## Cd2ZnSe3 [Cmc2_1, orthorhombic]
DFT (PBEsol) results
remark: without LO-TO splitting
highest zone-center phonon: 218 cm-1

## ordered ZnS0.25Se0.5Te0.25 [Pmm2, orthorhombic]
PET-OMAD-S (machine-learned potential) results
remark: without LO-TO splitting
highest zone-center phonon: 285 cm-1

## BaMgCO3F2 [P6_3/m, hexagonal]
DFT (PBEsol) results
remark: without LO-TO splitting
highest zone-center phonon: 1464 cm-1

## sodium tungstate [I-42m, tetragonal]
hybrid DFT (HSE06) results
remark: without LO-TO splitting
highest zone-center phonon: 962 cm-1
observed: Na2WO4 (cubic spinel, Fd-3m): highest zone-centre phonon 925 cm⁻¹ (powder, 300 K, Raman spectroscopy)

## AuAgIn3Sn [Pmm2, orthorhombic], at 1.5 GPa
PET-MAD-S 1.6 (machine-learned potential) results
remark: without LO-TO splitting
highest zone-center phonon: 150 cm-1

## BeZnGe2As4 [I-4, tetragonal], +4.5% shear strain between [100] and [001]
PET-MAD-S 1.6+D3(BJ) (machine-learned potential) results
remark: without LO-TO splitting
highest zone-center phonon: 529 cm-1

## SrCoS2O8 [C2/m, monoclinic]
DFT (PBEsol) results
remark: without LO-TO splitting
highest zone-center phonon: 1181 cm-1

## Rb2AuH5 [I4mm, tetragonal], +3.6% biaxial strain in the (001) plane
hybrid DFT (HSE06) results
remark: without LO-TO splitting
highest zone-center phonon: 2083 cm-1

## ordered Sr0.75Ca0.25Br2 [I4/mmm, tetragonal]
DFT (r2SCAN) results
remark: without LO-TO splitting
highest zone-center phonon: 153 cm-1

## Sr2K2NiO2S2 [I4/mmm], on the lattice of Sr2K2NiO2Se2
DFT (PBEsol) results
remark: without LO-TO splitting
highest zone-center phonon: 350 cm-1

## ordered In0.25Al0.75P0.75As0.25 [Pm, monoclinic], on the lattice of GaAl3P3As
hybrid DFT (HSE06) results
remark: without LO-TO splitting
highest zone-center phonon: 476 cm-1

## NiBi2 [C2/m, monoclinic], +2.4% uniaxial strain along [001]
DFT (PBEsol) results
remark: without LO-TO splitting
highest zone-center phonon: 218 cm-1

## SnSi5C6 [P3m1, trigonal], -0.8% biaxial strain in the (0001) plane
DFT (r2SCAN) results
remark: without LO-TO splitting
highest zone-center phonon: 952 cm-1

## ordered MgBr0.5I1.5 [Pm, monoclinic], +3% uniaxial strain along [010], other dimensions held
rVV10 results
remark: without LO-TO splitting
highest zone-center phonon: 251 cm-1

## ScZrSi2Sb2 [P4mm, tetragonal]
DFT (PBEsol) results
remark: without LO-TO splitting
highest zone-center phonon: 310 cm-1

## cobalt monosilicide [C2/m, monoclinic]
DFT (PBEsol) results
remark: doubtful: it relaxed to a cell whose proportions differ from the given one's by over 8%; without LO-TO splitting
highest zone-center phonon: 432 cm-1
observed: CoSi (B20 cubic, P213): highest zone-centre phonon 423.4 cm⁻¹ (single crystal, 40 K, inelastic neutron scattering)

## Li2ZnSiS4 [I-4]
DFT (r2SCAN) results
remark: without LO-TO splitting
highest zone-center phonon: 510 cm-1

## LiMoOsAl [F-43m, cubic]
DFT (PBEsol) results
remark: without LO-TO splitting
highest zone-center phonon: 476 cm-1

## Ag2Pb2S3 [C2/m, monoclinic]
LC-ωPBE results
remark: without LO-TO splitting
highest zone-center phonon: 290 cm-1

## LaMnSi [P4/nmm]
rVV10 results
remark: without LO-TO splitting
highest zone-center phonon: 341 cm-1

## wurtzite magnesium selenide [P6_3mc, hexagonal]
DFT (PBEsol) results
remark: without LO-TO splitting
highest zone-center phonon: 289 cm-1

## Ba6HfO8 [Fm-3m], at 1 GPa
DFT (r2SCAN) results
remark: without LO-TO splitting
highest zone-center phonon: 559 cm-1

## AlB3N4 [P-4m2]
hybrid DFT (HSE06) results
remark: without LO-TO splitting
highest zone-center phonon: 1207 cm-1

## La2PtPdP2 [P-6m2, hexagonal], +1% biaxial strain in the (0001) plane
PET-OMat-S (machine-learned potential) results
remark: without LO-TO splitting
highest zone-center phonon: 250 cm-1

## In2Al4AsSb5 [P3m1]
PET-OMat-S (machine-learned potential) results
remark: without LO-TO splitting
highest zone-center phonon: 338 cm-1

## HfGe3S2Se6 [Pm, monoclinic]
optB88-vdW results
remark: without LO-TO splitting
highest zone-center phonon: 308 cm-1

## V3PdN [Pm-3m, cubic]
DFT (r2SCAN) results
remark: without LO-TO splitting
highest zone-center phonon: 715 cm-1

## Cs3FBr2 [P-3m1]
SevenNet-0 (machine-learned potential) results
remark: without LO-TO splitting
highest zone-center phonon: 149 cm-1

## PtGe2 [Pnnm]
PET-OMAD-S (machine-learned potential) results
remark: without LO-TO splitting
highest zone-center phonon: 234 cm-1

## Ag2ZnHfTe4 [I-42m, tetragonal]
DFT (PBEsol) results
remark: without LO-TO splitting
highest zone-center phonon: 182 cm-1

## Pd2NiSn [Fm-3m, cubic]
DFT (PBEsol) results
remark: without LO-TO splitting
highest zone-center phonon: 194 cm-1

## CsKS [P42/mmc], on the lattice of CsRbS
DFT (PBEsol) results
remark: without LO-TO splitting
highest zone-center phonon: 168 cm-1